Computed values

Crystal	Symmetry	experiment	Theory	Calculated bandgap energy [eV]
AgAuS	Fddd	-	hybrid DFT (HSE06)	0.78
TlOH	R-3m	-	rev-vdW-DF2	1.67
LiMgSn	P-6m2	-	DFT (PBE)	0.00
zinc blende ZnSe	F-43m	band gap = 2.7 eV (p-type)	r²SCAN+rVV10	1.88
LaB2O4Cl	P-1	-	hybrid DFT (HSE06)	6.66
Ir2SiS3	P21	-	r²SCAN+rVV10	0.00
La4O4Se3	Amm2	optical gap = 1.9 eV (roughly, at an unstated temperature, by diffuse reflectance)	HSE06+D3	2.17
Tl3AsI6	Fm-3m	-	hybrid DFT (HSE06)	0.70
Ba2ThO4	I4/mmm	-	DFT (r2SCAN)	3.48
ZnInGaS4	P63mc	-	hybrid DFT (HSE06)	0.77
Na3TaS4 (sodium tetrathiotantalate)	P-43m	-	hybrid DFT (HSE06)	4.29
FeCo5Si2	P4/mmm	-	DFT (r2SCAN)	0.00
Pb2MgF6	P-3	-	G0W0 with spin-orbit coupling	6.98
PbO2 (plumbic oxide)	P-62m	PbO2 (β, P42/mnm): optical gap = 1.7 eV	DFT (PBE)	0.00
CsCdAs	P63/mmc	-	HSEsol	0.50
Li2PdF6	P42/mnm	-	hybrid DFT (HSE06)	4.29